Simulation summary

Sr2CoZnO2Se2 (P3m1) by r2SCAN (remark: not the ground state) → computed band gap 1.06 eV
Sn2MoSiO6 (R3) by optB86b-vdW → computed band gap 0.00 eV
Rb2NaAlF6 (P-3m1) by revTPSS → computed band gap 6.54 eV
Ga3AlPAs3 (Amm2), +0.75% isotropic strain within the (001) plane by DD-PBE0 → computed band gap 1.38 eV
AgInSb (P4/nmm) by HSE06 → computed band gap 0.00 eV
Cd5SSe3Te (R3m), uniaxially strained by +2.4% along [11-20], zero transverse strain by PBE0+SOC → computed band gap 1.11 eV
ZnSiAs2 (I-42d), on the lattice of ZnSiP2 by M06-SX → computed band gap 1.50 eV; vs lab value: unstrained ZnSiAs2 (chalcopyrite, I-42d): band gap 1.7 eV (298 K)
TiPtS3Se (P3m1), +0.8% isotropic strain within the (0001) plane by HISS+SOC → computed band gap 0.73 eV
Ta2Se (P4/nmm) by rVV10 → computed band gap 0.00 eV; vs lab value: band gap 0 eV (a metal, no gap)
LaInC (P4/nmm), on the lattice of LaInO by HSE06 → computed band gap 0.00 eV
FeCo2Ga (Fm-3m) by mBEEF → computed band gap 0.00 eV; vs lab value: band gap 0 eV (metallic, no gap)
LuNi2Si2 (I4/mmm), +1% [100] uniaxial strain by r2SCAN → computed band gap 0.00 eV
Zn2Ga2O5 (R3m), -3% isotropic strain within the (10-10) plane by HSE06 → computed band gap 3.12 eV
Y2TeSeF2 (C2/m), +1% isotropic strain within the (010) plane by DD-RSH-CAM → computed band gap 1.87 eV
Li3Sc3Ag3Al2Ga (Imm2) by r2SCAN+D3(BJ)-ATM (remark: doubtful: the gap is so narrow that the bands may be crossed or inverted) → computed band gap 0.04 eV
Nb3C2 (P-3m1) by rev-vdW-DF2 → computed band gap 0.00 eV